First-principles data

[r2SCAN+rVV10] CrGaMgS4 [Imma], point defect Vac_Cr⁰, relative to the pure elements, supercell of 28 atoms (remark: doubtful: the run may have ended in a false, metastable or unconverged electronic or spin state): E_form = 6.51 eV
[EAM (force field)] Ta4W5 [I4/mmm]: cell volume per atom = 16.7 A^3/atom
[optB88-vdW] Hf3S2SeTe3 [Cm], point defect Vac_Te⁰ (site 3 of 3), relative to the pure elements, supercell of 27 atoms (remark: doubtful: it includes the strain energy of another functional's geometry): E_form = 3.03 eV
[HSE06] NaLaSe2 [R-3m], (11-20) surface, 13.0 Å film: theoretical smallest valence-to-conduction band gap at the same k-point = 2.718 eV
[HSE06] AgAlS2 [P3m1], Cd substituting for Ag, 1 in 9: theoretical widest gap in the density of states around EF = 2.445 eV, theoretical HOMO-LUMO energy gap ΔEHL = 0.000 eV; vs measured: undoped AgAlS2 (I-42d): band gap = 3.13 eV (single crystal, room-temperature gap)
[r2SCAN] CoNi2Si5W [P3m1]: a = 3.740 Å, unit cell dimension c = 9.849 Å, density = 6.968 g cm⁻³, mean nearest-neighbour (NN) spacing = 2.313 Å, separation of the closest pair of atoms = 2.273 Å
[r2SCAN] Mg2Pd3Zn (101) surface [P4/mmm], 11.4 Å slab: workfunction = 3.74 eV
[rev-vdW-DF2] Hf2VS2Se4 [Cm], sheet, 2 layers: density of states N(E) averaged over approximately EF ± 0.2 eV = 0.497 states/eV per atom, spin polarisation near the Fermi level = 83.95 %, maximum local spin moment = 1.156 μB
[MACE-MPA-0 (machine-learned potential)] Ni2AlP [P21/c], (010) surface, 10.9 Å film: surface formation energy = 1.48 J m⁻²
[v2-sregTM] BaO2Y2 [I4/mmm]: density of states N(E) averaged over approximately EF ± 0.2 eV = 0.598 states/eV per atom
[HSE06] Pb4Se3Te [I4/mmm], neutral Se vacancy (site 2 of 2), 32-atom cell, from the pure elements (remark: doubtful: it includes the strain energy of another functional's geometry): E_form = 2.55 eV
[vdW-DF-C09] Cr2PdTe6 [P-31m], atomically thin sheet, 1L nanosheet: magnetic moment per atom = 0.57 μ_B/atom
[optB88-vdW] W3Mo2S5Se5 [Cm], sheet, 2 layers (remark: doubtful): conduction band minimum below the vacuum level = 4.18 eV
[PET-MAD-S 1.6 (machine-learned potential)] AlAs3Ga4InN3 [P1]: ΔEf = -0.37 eV per atom
[HSE06] FrI4Tl3 [Cmmm], point defect Vac_Tl⁰ (site 2 of 2), relative to the pure elements, supercell of 32 atoms (remark: doubtful: it includes the strain energy of another functional's geometry): E_form = 2.28 eV
[HSE06] B2Mn3 (101) surface [P4/mbm], 7.7 Å slab (remark: doubtful: it includes the strain energy of another functional's geometry): surface formation energy = 2.39 J m⁻²